r²SCAN predicts that ThCr2Si2-type BaRh$_{2}$As$_{2}$ [No. 139] has an EPC constant λ of 0.52, a relative contribution of the three lowest phonon branches to λ of 32 %, a critical temperature for superconductivity of 1.1 K, an anisotropic T$_{c}$ of 1.5 K, a McMillan T$_{c}$ of 1.3 K and an Allen–Dynes T$_{c}$ of 1.3 K.
PBEsol+SOC predicts that Hf$_{2}$V$_{3}$Ni [No. 166] has an EPC constant λ of 0.54, a relative contribution of the three lowest phonon branches to λ of 25 %, a critical temperature for superconductivity of 1.9 K, an anisotropic T$_{c}$ of 2.1 K, a McMillan T$_{c}$ of 2.2 K and an Allen–Dynes T$_{c}$ of 2.3 K.
r²SCAN gives calcium diantimonide [No. 11] an EPC constant λ of 0.57, a relative contribution of the three lowest phonon branches to λ of 40 %, a critical temperature for superconductivity of 1.1 K, an anisotropic T$_{c}$ of 1.7 K, a McMillan T$_{c}$ of 1.2 K and an Allen–Dynes T$_{c}$ of 1.2 K. As measured, it has an electron–phonon coupling constant of 0.458 (monoclinic, single crystal, by McMillan's formula, specific heat and Tc) and a superconducting temperature of 1.52 K (by heat capacity, on a single crystal).
PBEsol+SOC gives osmium diboride [No. 194] an EPC constant λ of 0.52, a relative contribution of the three lowest phonon branches to λ of 63 %, a critical temperature for superconductivity of 2.0 K, an anisotropic T$_{c}$ of 3.2 K, a McMillan T$_{c}$ of 2.4 K and an Allen–Dynes T$_{c}$ of 2.4 K. In experiments on OsB2 (Pmmn), the superconducting temperature is 2.1 K (by heat capacity, on a single crystal). In experiments on OsB2 (orthorhombic, Pmmn), the electron–phonon coupling constant is 0.41 (ceramic, by McMillan's formula, heat capacity and Tc).
r²SCAN predicts that TmAl [No. 57] has an EPC constant λ of 0.38, a relative contribution of the three lowest phonon branches to λ of 11 %, a superconducting transition temperature neglecting 4f magnetic moments of 0.18 K, a T$_{c}$ (anisotropic gap, no 4f moments) of 0.21 K, a T$_{c}$ (McMillan, no 4f moments) of 0.21 K and a T$_{c}$ (Allen-Dynes, no 4f moments) of 0.21 K.
r²SCAN gives Ca$_{3}$Pd$_{7}$Zn$_{2}$ [No. 166] an EPC constant λ of 0.17, a relative contribution of the three lowest phonon branches to λ of 19 %, a critical temperature for superconductivity of 0.00 K, an anisotropic T$_{c}$ of 0.00 K, a phonon-enhanced Sommerfeld coefficient of 11 mJ/(K² mol of formula units) and a spin-summed density of states at the Fermi energy of 0.33 per eV per atom.
r²SCAN gives A7 phosphorus [No. 166] an EPC constant λ of 0.46, a relative contribution of the three lowest phonon branches to λ of 64 %, a critical temperature for superconductivity of 0.90 K, an anisotropic T$_{c}$ of 1.4 K, a McMillan T$_{c}$ of 1.1 K and an Allen–Dynes T$_{c}$ of 1.1 K.
PBEsol+SOC predicts that Zr$_{4}$InSnC$_{2}$ [No. 187] has an EPC constant λ of 0.24, a relative contribution of the three lowest phonon branches to λ of 24 %, a critical temperature for superconductivity of 0.00 K, an anisotropic T$_{c}$ of 0.00 K, a phonon-enhanced Sommerfeld coefficient of 7.4 mJ/(K² mol of formula units) and a spin-summed density of states at the Fermi energy of 0.32 per eV per atom.
r²SCAN predicts that zirconium tin carbide MAX phase [No. 194] has an EPC constant λ of 0.35, a relative contribution of the three lowest phonon branches to λ of 25 %, a critical temperature for superconductivity of 0.13 K, an anisotropic T$_{c}$ of 0.21 K, a McMillan T$_{c}$ of 0.15 K and an Allen–Dynes T$_{c}$ of 0.15 K.
r²SCAN predicts that LiPtGa2 [Fm-3m] has an EPC constant λ of 0.50, a relative contribution of the three lowest phonon branches to λ of 56 %, a critical temperature for superconductivity of 0.78 K, an anisotropic T$_{c}$ of 0.79 K, a McMillan T$_{c}$ of 0.93 K and an Allen–Dynes T$_{c}$ of 0.95 K.
GGA-PBEsol gives inverse Heusler Fe$_{2}$CoAl an electron-phonon mass enhancement parameter λ of minority-spin carriers of 0.29 and a transport e-ph coupling strength of minority-spin electrons of 0.28.
r²SCAN predicts that NdAu2In [Fm-3m] has an EPC constant λ of 1.07, a relative contribution of the three lowest phonon branches to λ of 75 %, a superconducting transition temperature neglecting 4f magnetic moments of 2.4 K, a T$_{c}$ (anisotropic gap, no 4f moments) of 2.5 K, a T$_{c}$ (McMillan, no 4f moments) of 2.6 K and a T$_{c}$ (Allen-Dynes, no 4f moments) of 2.8 K.
r²SCAN gives Sr$_{3}$Pd$_{2}$P$_{4}$ [No. 12] an EPC constant λ of 0.68, a relative contribution of the three lowest phonon branches to λ of 25 %, a critical temperature for superconductivity of 3.9 K, an anisotropic T$_{c}$ of 6.5 K, a McMillan T$_{c}$ of 4.2 K and an Allen–Dynes T$_{c}$ of 4.4 K.
r²SCAN gives B2 HoZn an EPC constant λ of 0.64, a relative contribution of the three lowest phonon branches to λ of 49 %, a superconducting transition temperature neglecting 4f magnetic moments of 2.4 K, a T$_{c}$ (anisotropic gap, no 4f moments) of 2.9 K, a T$_{c}$ (McMillan, no 4f moments) of 2.6 K and a T$_{c}$ (Allen-Dynes, no 4f moments) of 2.7 K.
PBEsol+SOC predicts that La$_{3}$Ta$_{2}$N$_{6}$ [No. 139] has an EPC constant λ of 0.78, a relative contribution of the three lowest phonon branches to λ of 23 %, a critical temperature for superconductivity of 6.9 K, an anisotropic T$_{c}$ of 7.2 K, a McMillan T$_{c}$ of 7.7 K and an Allen–Dynes T$_{c}$ of 8.1 K.
r²SCAN predicts that SrCu$_{2}$Sn$_{2}$ [No. 12] has an EPC constant λ of 0.40, a relative contribution of the three lowest phonon branches to λ of 42 %, a critical temperature for superconductivity of 0.18 K, an anisotropic T$_{c}$ of 0.22 K, a McMillan T$_{c}$ of 0.21 K and an Allen–Dynes T$_{c}$ of 0.21 K.
r²SCAN predicts that MoP [Pnma] has an EPC constant λ of 0.45, a relative contribution of the three lowest phonon branches to λ of 24 %, a critical temperature for superconductivity of 1.0 K, an anisotropic T$_{c}$ of 1.1 K, a McMillan T$_{c}$ of 1.2 K and an Allen–Dynes T$_{c}$ of 1.2 K.
r²SCAN gives Sc5GeS4 [I4/m] an EPC constant λ of 0.40, a relative contribution of the three lowest phonon branches to λ of 11 %, a critical temperature for superconductivity of 0.44 K, an anisotropic T$_{c}$ of 0.54 K, a McMillan T$_{c}$ of 0.50 K and an Allen–Dynes T$_{c}$ of 0.51 K.
r²SCAN gives MgTi$_{3}$N [No. 221] an EPC constant λ of 0.35, a relative contribution of the three lowest phonon branches to λ of 35 %, a critical temperature for superconductivity of 0.14 K, an anisotropic T$_{c}$ of 0.18 K, a McMillan T$_{c}$ of 0.16 K and an Allen–Dynes T$_{c}$ of 0.16 K.
PBEsol+SOC gives L12 TaRh$_{3}$ an EPC constant λ of 0.23, a relative contribution of the three lowest phonon branches to λ of 16 %, a critical temperature for superconductivity of 0.00 K, an anisotropic T$_{c}$ of 0.00 K, a phonon-enhanced Sommerfeld coefficient of 5.7 mJ/(K² mol of formula units) and a spin-summed density of states at the Fermi energy of 0.49 per eV per atom.
r²SCAN gives Ti$_{4}$CN$_{3}$ [No. 221] an EPC constant λ of 0.58, a relative contribution of the three lowest phonon branches to λ of 34 %, a critical temperature for superconductivity of 5.4 K, an anisotropic T$_{c}$ of 6.2 K, a McMillan T$_{c}$ of 6.1 K and an Allen–Dynes T$_{c}$ of 6.3 K.
PBEsol+SOC predicts that ZrPd$_{2}$Pt$_{5}$ [No. 139] has an EPC constant λ of 0.30, a relative contribution of the three lowest phonon branches to λ of 25 %, a critical temperature for superconductivity of 0.00 K, an anisotropic T$_{c}$ of 0.00 K, a phonon-enhanced Sommerfeld coefficient of 26 mJ/(K² mol of formula units) and a spin-summed density of states at the Fermi energy of 1.06 per eV per atom.
r²SCAN gives Ca$_{3}$Ni$_{4}$Ga$_{4}$ [No. 217] an EPC constant λ of 0.26, a relative contribution of the three lowest phonon branches to λ of 17 %, a critical temperature for superconductivity of 0.00 K, an anisotropic T$_{c}$ of 0.00 K, a phonon-enhanced Sommerfeld coefficient of 13 mJ/(K² mol of formula units) and a spin-summed density of states at the Fermi energy of 0.40 per eV per atom.
PBEsol+SOC gives Ni$_{2}$PdSb$_{6}$ [No. 162] an EPC constant λ of 0.25, a relative contribution of the three lowest phonon branches to λ of 28 %, a critical temperature for superconductivity of 0.00 K, an anisotropic T$_{c}$ of 0.00 K, a phonon-enhanced Sommerfeld coefficient of 10 mJ/(K² mol of formula units) and a spin-summed density of states at the Fermi energy of 0.38 per eV per atom.
r²SCAN gives Ti$_{4}$BN$_{2}$ [No. 63] an EPC constant λ of 0.31, a relative contribution of the three lowest phonon branches to λ of 18 %, a critical temperature for superconductivity of 0.00 K, an anisotropic T$_{c}$ of 0.00 K, a phonon-enhanced Sommerfeld coefficient of 7.3 mJ/(K² mol of formula units) and a spin-summed density of states at the Fermi energy of 0.34 per eV per atom.
r²SCAN gives Pd$_{5}$HgAs [No. 123] an EPC constant λ of 0.20, a relative contribution of the three lowest phonon branches to λ of 27 %, a critical temperature for superconductivity of 0.00 K, an anisotropic T$_{c}$ of 0.00 K, a phonon-enhanced Sommerfeld coefficient of 7.1 mJ/(K² mol of formula units) and a spin-summed density of states at the Fermi energy of 0.36 per eV per atom.
GGA-PBEsol gives Fe$_{7}$Ni [No. 229] an electron-phonon mass enhancement parameter λ of minority-spin carriers of 0.37 and a transport e-ph coupling strength of minority-spin electrons of 0.41.
PBEsol+SOC predicts that LaIr$_{2}$GeSi [No. 107] has an EPC constant λ of 0.30, a relative contribution of the three lowest phonon branches to λ of 28 %, a critical temperature for superconductivity of 0.00 K, an anisotropic T$_{c}$ of 0.00 K, a phonon-enhanced Sommerfeld coefficient of 5.9 mJ/(K² mol of formula units) and a spin-summed density of states at the Fermi energy of 0.39 per eV per atom.
PBEsol+SOC predicts that Ti2MnPt [P4/mmm] has an EPC constant λ of 0.52, a relative contribution of the three lowest phonon branches to λ of 59 %, a critical temperature for superconductivity of 1.2 K, an anisotropic T$_{c}$ of 1.3 K, a McMillan T$_{c}$ of 1.5 K and an Allen–Dynes T$_{c}$ of 1.5 K.
PBEsol+SOC predicts that titanium tin carbide MAX phase has an EPC constant λ of 0.24, a relative contribution of the three lowest phonon branches to λ of 14 %, a critical temperature for superconductivity of 0.00 K, an anisotropic T$_{c}$ of 0.00 K, a phonon-enhanced Sommerfeld coefficient of 5.1 mJ/(K² mol of formula units) and a spin-summed density of states at the Fermi energy of 0.43 per eV per atom.
r²SCAN predicts that CaAu [Cmcm] has an EPC constant λ of 0.35, a relative contribution of the three lowest phonon branches to λ of 43 %, a critical temperature for superconductivity of 0.00 K, an anisotropic T$_{c}$ of 0.00 K, a phonon-enhanced Sommerfeld coefficient of 4.3 mJ/(K² mol of formula units) and a spin-summed density of states at the Fermi energy of 0.68 per eV per atom.
PBEsol+SOC predicts that rock-salt lanthanum monotelluride [No. 225] has an EPC constant λ of 0.40, a relative contribution of the three lowest phonon branches to λ of 79 %, a critical temperature for superconductivity of 0.16 K, an anisotropic T$_{c}$ of 0.19 K, a McMillan T$_{c}$ of 0.19 K and an Allen–Dynes T$_{c}$ of 0.19 K. As measured, LaTe (Fm-3m) has a superconducting temperature of 1.48 K (NaCl type).